DFT results

## Hg3O2Cl2 (P21/c, No. 14)
r²SCAN+rVV10 results
volume: 21 Å³/atom
measured: volume 19.60 Å³/atom (diffraction)

## Mo3Te3S(10-11) (R-3, No. 148)
r2SCAN results
adsorption energy of whole H2 in r2SCAN: -0.42 eV

## Tl2ScGaSe4 (P2/m, No. 10)
r2SCAN results
density: 6.44 g/cm³
energy above competing phases: 59 meV/atom
cohesive energy: 3.66 eV/atom

## ZrCo2Si2 (I4/mmm, No. 139)
r2SCAN results
bulk modulus: 200 GPa

## Ti16N19 (Fmmm, No. 69)
r2SCAN results
theoretical band gap: 0.0 eV

## Y2BiSb (R-3m, No. 166)
r2SCAN results
formation energy: -1.3 eV/atom

## B20 FeSi, without spin polarization
r2SCAN results
volume: 11 Å³/atom

## Cu2Ti5O11 (P-1)
r²SCAN+U results
bulk modulus: 96 GPa

## Rb3W2Si2N8(112) (P-4m2, No. 115)
r2SCAN results
work function: 4.0 eV

## GeSiS3 (P21/c, No. 14)
r2SCAN results
electronic permittivity by r2SCAN: 5.14

## Cs2NaAl2AsSe3 (Pnma)
r²SCAN+rVV10 results
bulk modulus: 21 GPa

## ScHf3Pt4Ge4 (P-43m, No. 215)
LDA results
bulk modulus: 163 GPa

## MnCr2O4 (Fd-3m)
r²SCAN+U results
bulk modulus: 187 GPa
measured: bulk modulus 199.2 GPa (powder, synchrotron XRD in diamond-anvil cell to 9 GPa)

## Pd2PtGe (Pnma, No. 62)
r2SCAN results
formation energy: -0.4 eV/atom

## VSbO5(11-1) (C2/c, No. 15)
r2SCAN results
remark: may be polar
surface energy: 0.9 J/m2

## Th4AgHg (I422, No. 97)
r²SCAN+rVV10 results
shear modulus: 26 GPa
Young's modulus: 69 GPa

## BaMn2Bi2 (P-3m1)
r²SCAN+rVV10 results
largest atomic moment: 4.35 μB
magnetisation: 0.00 T
lead of parallel spins over the best other order: -182 meV per magnetic atom
measured: BaMn2Bi2 (I4/mmm): ordered moment 3.83 μB (for Mn, at 4 K, by neutron diffraction, on a single crystal)

## Pt10Zn6B (Imm2, No. 44), without spin polarization
r2SCAN results
formation energy: -0.5 eV/atom

## V48Ga15BC16 (Pmm2, No. 25), compare: mixture
PBEsol results
volume in PBEsol: 11.67 Å³ per atom
formation energy in PBEsol: -0.475 eV per atom

## NiPt2Al3 (P-3m1, No. 164)
r2SCAN results
formation energy: -0.9 eV/atom

## YAgO2 (P63/mmc)
HSE06 results
theoretical least direct gap: 4.35 eV
theoretical band gap with spin-orbit coupling: 3.83 eV

## hexagonal Dy2O3
r²SCAN+rVV10 results
bulk modulus: 162 GPa
measured: Dy2O3 (Ia-3): bulk modulus 144 GPa (powder, sonic resonance)

## CrSi2N4 (P63/mmc)
r²SCAN+rVV10 results
density: 4.03 g/cm³
cohesive energy: 5.68 eV/atom

## CuAlSiTe4 (Pc, No. 7)
HSE06 results
theoretical band gap: 1.2 eV

## Mg2Sb4SiI8 (P3m1, No. 156), H_i
the study of a defect (r²SCAN+rVV10, against HSE06's band edges) results
defect's formation energy in mid-gap, under the growth that favours it: 1.26 eV

## ZnIn5Al3SnN10 (P1)
r2SCAN results
formation energy: -0.5 eV/atom

## CdGeO3 ilmenite (R-3), (2-1-13) surface
r2SCAN results
surface energy: 0.9 J/m2

## NaCoTiO4 (Pmmn, No. 59)
r2SCAN results
magnetic moment: 0.0 μB/atom

## Sr7Nb2O12 (P2/c, No. 13)
MS2 results
magnetic moment: 0.0 μB/atom

## ScTiN(0001) (R-3m, No. 166)
r2SCAN results
work function: 3.9 eV

## BaCaGeO4 (Pnma, No. 62)
r²SCAN+rVV10 results
magnetic moment: 0.0 μB/atom

## RbLaSi2Te2O12 (C2, No. 5)
G0W0@r²SCAN results
theoretical band gap by G0W0: 5.51 eV